DFT results

When a (010) slab of Ga3Al2As5 in Cm, No. 8 (4.0 Å thick layer) is calculated with HSE06@PBE, the calculated electronic band gap is 2.36 eV. When Al0.40Ga0.60As (alloy, F-43m) is measured, the band gap is 1.92 eV (film, 296 K, band-edge photoluminescence peak energy, composition by AES). We ran B3LYP on Zn3CdTe4 in P-43m, No. 215 and found that its calculated electronic band gap is 2.10 eV. We ran DFT (LDA) on a nanosheet of VS2 in P-3m1, No. 164 (5L) and found that its calculated electronic band gap is 0.00 eV. We ran DFT-r2SCAN on GeSc2Se2Te2 in Imm2 and found that its calculated electronic band gap is 0.46 eV. We ran DFT-HSE06 on PbSnO2 in I-4m2 and found that its calculated electronic band gap is 1.18 eV. We ran SCAN on Sr2TiSnO6 in Fm-3m and found that its calculated electronic band gap is 3.51 eV. We ran DFT (LDA) on tetragonal SrTiO3 and found that its calculated electronic band gap is 1.90 eV. In the lab, it shows a band gap of 3.26 eV (perovskite, single crystal, 3 K, optical absorption). When a (100) slab of Ag5Cl3Br2 in Immm, No. 71 (3.9 Å thick layer) is calculated with DFT-PBEsol, the calculated electronic band gap is 2.28 eV. When a (010) slab of Al3P2As in Imm2, No. 44 (17.6 Å thick layer) is calculated with DFT-r2SCAN, the calculated electronic band gap is 1.33 eV. When a (110) slab of SnS2 in I-42d, No. 122 (8.7 Å thick layer) is calculated with HSE06@PBE, the calculated electronic band gap is 2.62 eV. In the lab, bulk SnS2 (hexagonal, P-3m1) shows a band gap of 2.3 eV. When a (001) slab of rock salt ScSe in Fm-3m, No. 225 (16.2 Å thick layer) is calculated with DFT-PBEsol, the calculated electronic band gap is 0.00 eV. When the (100) surface of NaZnP in P4/nmm (8.0 Å film) is calculated with DFT-PBEsol, the calculated electronic band gap is 0.70 eV. We ran DFT-PBEsol on a (010) slab of ZrGeO4 in Cmmm, No. 65 (10.0 Å thick layer) and found that its calculated electronic band gap is 0.72 eV. When a nanosheet of B4P3N is calculated with GFN1-xTB (tight binding), the calculated electronic band gap is 1.34 eV. When a (100) slab of LiSbF2Br2 in Pmn2_1, No. 31 (3.9 Å thick layer) is calculated with PBE0@PBE, the calculated electronic band gap is 4.84 eV. We ran DFT-r2SCAN on a (11-20) slab of NbSi2C3 in P3m1, No. 156 (9.4 Å thick layer) and found that its calculated electronic band gap is 0.00 eV. When a (001) slab of MgSiO3 in Pnma, No. 62 (7.2 Å thick layer) is calculated with DFT-PBE, the calculated electronic band gap is 3.24 eV. Experimentally, bulk MgSiO3 (enstatite, Pbca) has a band gap of 8.8 eV (300 K, normal-incidence specular reflectance). When Bi2Sb2Se3Te3 in Pm, No. 6 is calculated with revTPSS, the calculated electronic band gap is 0.41 eV. We ran DFT-PBE on Ni3Cu in C2/m and found that its calculated electronic band gap is 0.00 eV. When AlTaO4 in Pbcn is calculated with PBE0@PBE, the calculated electronic band gap is 6.01 eV. When CsPbBr3 in I4/mcm is calculated with DFT-PBE, the calculated electronic band gap is 1.95 eV. When a (100) slab of ThOS in P4/nmm, No. 129 (5.9 Å thick layer) is calculated with DFT-PBEsol, the calculated electronic band gap is 2.39 eV. Measurements on bulk ThOS (P4/nmm) find a band gap of 2.22 eV (single crystal, single-crystal optical absorption). When monoclinic Cu2GeS3 is calculated with B3LYP, the calculated electronic band gap is 1.19 eV. Experiment gives it a band gap of 1.59 eV (exciton photoluminescence). We ran DFT-PBEsol on the (11-20) surface of CdHgS2 in R3m (6.2 Å film) and found that its calculated electronic band gap is 1.25 eV. We ran DFT-PBEsol on the (100) surface of rutile SnO2 in P42/mnm (11.9 Å film) and found that its calculated electronic band gap is 1.44 eV. Experiment gives SnO2 (P42/mnm) a band gap of 3.5 eV (n-type electrode). When a (110) slab of WGeSi in I4mm, No. 107 (4.6 Å thick layer) is calculated with PW91, the calculated electronic band gap is 0.00 eV. We ran SCAN on half-Heusler ScAuSn and found that its calculated electronic band gap is 0.36 eV. When a (001) thin film of MgZnO2 (film thickness ~9 Å, {100}-oriented with respect to the parent cubic axes, Cu in place of the outermost Zn) is calculated with DFT-PBE, the calculated electronic band gap is 0.00 eV. When a (101) slab of L10 TiGa in P4/mmm, No. 123 (9.1 Å thick layer) is calculated with PW91, the calculated electronic band gap is 0.00 eV. We ran WC on SiGe4C3 in P-43m, No. 215 and found that its calculated electronic band gap is 0.00 eV. We ran DFT (LDA) on TiNbMo2 in Imm2 and found that its calculated electronic band gap is 0.00 eV. We ran DFT-PBEsol on K4Br3Cl in Im-3m, No. 229 and found that its calculated electronic band gap is 4.15 eV.